RPBE gives Al1 As1 B1 N1 (space group R3m) a volume of 13 Å³/atom.
PBE gives Hg1 Se2 Zn1 (space group P3m1) (+1.6% biaxial strain in the (10-10) plane) a volume of 27 Å³/atom.
PBE+D3(BJ) predicts that Mo1 S2 Se2 W1 (space group P3m1) has a volume of 19 Å³/atom.
rev-vdW-DF2 gives Ge1 Sb2 Se1 Te3 (space group R3m) (+1.6% biaxial strain in the (0001) plane) a volume of 29 Å³/atom.
MACE-MPA-0 (machine-learned potential) predicts that V3NbC4 (space group P4/mmm) has a volume of 10 Å³/atom.
PBE predicts that Ir1 Mn3 (space group P6_3/mmc) (+2.4% biaxial strain in the (10-10) plane) has a volume of 12 Å³/atom.
MACE-MPA-0+D3(BJ) (machine-learned potential) gives Hf1 S1 Se1 (space group P3m1) a volume of 23 Å³/atom.
PET-MAD-S 1.6 (machine-learned potential) gives Ge2 Se1 Te1 (space group R-3m) a volume of 25 Å³/atom.
PBE+D3 gives Br2 Cs1 I1 Pb1 (space group P4/mmm) (+1.6% biaxial strain in the (100) plane) a volume of 46 Å³/atom.
PBE predicts that hP12-tungsten diboride (space group P6_3/mmc) has a volume of 9 Å³/atom. As measured, it has a volume of 8.91 Å³/atom (diffraction).
PET-OMat-S (machine-learned potential) predicts that Ag1 Au2 In1 Sn1 (space group P3m1) (-1.2% biaxial strain in the (10-10) plane) has a volume of 23 Å³/atom.
PBE predicts that AlSb (space group F-43m) has a volume of 30 Å³/atom. In experiments on it, the volume is 28.86 Å³/atom (diffraction).
PBE+D3(BJ) gives zinc indium sulfide (space group P6_3mc) (-3% uniaxial strain along [1-100]) a volume of 22 Å³/atom. Measurements on unstrained ZnIn2S4 (P63mc) find a volume of 22.63 Å³/atom (diffraction).
PBE gives In2 S1 Te1 (space group R-3m) a volume of 27 Å³/atom.
PBEsol predicts that Hg1 S3 Te3 Zn5 (space group P3m1) has a volume of 25 Å³/atom.
LDA gives Ba1 Bi2 Mg2 (space group P-3m1) (-1.2% uniaxial strain along [0001]) a volume of 32 Å³/atom. In the lab, unstrained Ba1 Bi2 Mg2 (P-3m1) shows a volume of 33.63 Å³/atom (diffraction).
PET-OMat-S (machine-learned potential) predicts that CuAu-type NiPt has a volume of 13 Å³/atom.
PBE gives B1 Nb1 Ru1 (space group P-62m) a volume of 12 Å³/atom.
PET-OMat-S (machine-learned potential) predicts that Ga2 Lu3 Mn3 Si1 (space group P-6) (-2% biaxial strain in the (0001) plane) has a volume of 18 Å³/atom. Experiment gives unstrained Ga2 Lu3 Mn3 Si1 (P-62m) a volume of 18.78 Å³/atom (diffraction).
PBEsol gives S1 Se2 Sn3 (space group P-3m1) (at 4.5 GPa) a volume of 24 Å³/atom.
PBE gives C5 Ti8 (space group R-3m) a volume of 12 Å³/atom.
PBE+U predicts that Eu5Ru3Al2 (space group I213) has a volume of 25 Å³/atom.
SevenNet-0 (machine-learned potential) predicts that Hf1 Re2 W2 Zr1 (space group Imm2) has a volume of 18 Å³/atom.
WC gives C1 Hf1 N1 Ti1 (space group R3m) a volume of 11 Å³/atom.
PBE+D3(BJ) gives S1 Se7 Ta2 W2 (space group P3m1) a volume of 20 Å³/atom.
PBE gives Sn2GeSi (space group Pmm2) (+1% biaxial strain in the (001) plane) a volume of 30 Å³/atom.
PET-MAD-S 1.6 (machine-learned potential) gives C1 Sn7 (space group P-43m) a volume of 29 Å³/atom.
PBEsol predicts that Ca4 Hf1 N4 (space group P-1) (+1% biaxial strain in the (100) plane) has a volume of 17 Å³/atom.
PBE gives SrPbTi2O6 (space group P4/mmm) (P4/mmm order with 33% unlike pairs) a volume of 12 Å³/atom.
MACE-MPA-0 (machine-learned potential) gives Ga4 N1 P3 (space group Amm2) a volume of 18 Å³/atom.
PBE predicts that Ce1 O1 Te1 (space group P3m1) has a volume of 25 Å³/atom.
PBE gives B4 Ge1 In1 (space group Pmmm) a volume of 11 Å³/atom.